## Sn$_{2}$Ge$_{5}$Te$_{7}$ [C2/m]
PET-OMAD-S (machine-learned potential) results
volume: 27.1 Å³ per atom

## Hf$_{3}$Sn$_{3}$N$_{8}$ [P$\bar{6}$], external pressure of 10 GPa
PET-OMAD-S (machine-learned potential) results
volume: 14.9 Å³ per atom

## WNb$_{3}$ [R$\bar{3}$m]
PET-OMAD-S (machine-learned potential) results
volume: 17.0 Å³ per atom

## HfZr$_{3}$S$_{8}$ [Amm2]
SevenNet-l3i5 (machine-learned potential) results
volume: 21.2 Å³ per atom

## hafnium carbide [P6$_{3}$/mmc], initial structure: wurtzite
PBEsol results
volume: 14.5 Å³ per atom

## GaAl$_{2}$As$_{3}$ [P3m1]
GFN1-xTB (tight binding) results
volume: 22.4 Å³ per atom

## Cu2BiSbO4 [P21/m]
PBE+D3(BJ) results
volume: 14.2 Å³ per atom

## β-titanium
LDA results
volume: 16.0 Å³ per atom
measured: volume 17.68 Å³/atom (298 K, diffraction)

## LiZn$_{2}$InSe$_{4}$ [I$\bar{4}$2m]
PET-OMAD-S (machine-learned potential) results
volume: 23.9 Å³ per atom

## Cd$_{3}$STe$_{2}$ [Cm], external pressure of 0.5 GPa
r2SCAN results
volume: 31.4 Å³ per atom

## PbHgSeTe [P6$_{3}$mc], +0.8% (0001) biaxial strain
PET-OMAD-S+D3(BJ) (machine-learned potential) results
volume: 32.6 Å³ per atom

## Ir$_{2}$Ni$_{2}$SiGe$_{3}$ [Pm]
PBEsol results
volume: 14.0 Å³ per atom

## ZrTi$_{3}$Si$_{4}$ [Pm]
PBE results
volume: 15.7 Å³ per atom

## Ba$_{2}$SnPbO$_{6}$ [P4/mmm]
r2SCAN results
volume: 15.0 Å³ per atom

## rocksalt niobium carbide, -4.5% (111) biaxial strain
MACE-MPA-0 (machine-learned potential) results
volume: 10.9 Å³ per atom
measured: unstrained NbC (Fm-3m): volume 11.16 Å³/atom (diffraction)

## permingeatite (Cu$_{3}$SbSe$_{4}$), +2% (001) biaxial strain
PET-OMAD-S (machine-learned potential) results
volume: 22.3 Å³ per atom
measured: unstrained Cu3SbSe4 (I-42m): volume 22.59 Å³/atom (diffraction)

## AlNi [R-3m], +4.5% biaxial strain in the (0001) plane
EAM (force field) results
volume: 13.0 Å³ per atom
measured: unstrained AlNi (Pm-3m): volume 11.96 Å³/atom (diffraction)

## AlB$_{7}$N$_{8}$ [Cm], +2% (001) biaxial strain
CHGNet 0.3.0 (machine-learned potential) results
volume: 6.6 Å³ per atom

## MoReS$_{4}$ [Pm], +1% axial strain in the [100] direction
LDA results
volume: 16.7 Å³ per atom

## NaCuCl$_{2}$ [Amm2]
PET-OMAD-S (machine-learned potential) results
volume: 19.2 Å³ per atom

## IrCu$_{2}$In [R3m], external pressure of 2.5 GPa
PBEsol results
volume: 14.0 Å³ per atom

## In$_{2}$Al$_{8}$P$_{5}$Sb$_{5}$ [Cm], +1.5% axial strain in the [010] direction
PET-OMAD-S (machine-learned potential) results
volume: 25.4 Å³ per atom

## TaVO$_{4}$ [Cmmm]
PBE results
volume: 11.3 Å³ per atom

## Hf$_{3}$NbSe$_{8}$ [Pm$\bar{3}$m], external pressure of 4.5 GPa
PBEsol results
volume: 21.2 Å³ per atom

## W$_{4}$SeTe$_{7}$ [Pm], +3% (001) biaxial strain
r²SCAN+D3(BJ) results
volume: 26.0 Å³ per atom

## tetragonal spinel zinc manganite
MACE-MPA-0 (machine-learned potential) results
volume: 11.5 Å³ per atom
measured: volume 10.80 Å³/atom (diffraction)

## HfNbCN [R3m], +3% axial strain in the [1$\bar{1}$00] direction
CHGNet 0.3.0 (machine-learned potential) results
volume: 11.7 Å³ per atom

## VFeC [P3m1], -0.8% uniaxial strain along [0001]
PBEsol results
volume: 9.8 Å³ per atom

## In$_{2}$SbBi [R3m]
PBEsol results
volume: 36.2 Å³ per atom

## Tm$_{2}$CoNi$_{2}$ [Cmce]
PBE results
volume: 16.8 Å³ per atom

## ordered In$_{0.25}$Ga$_{0.25}$Al$_{0.5}$P [Pm], 46% unlike-species pairs, Pm ordering
GFN1-xTB (tight binding) results
volume: 22.7 Å³ per atom

## MgAl$_{3}$B$_{8}$ [Pmmm], +3.6% (001) biaxial strain
PBEsol results
volume: 9.2 Å³ per atom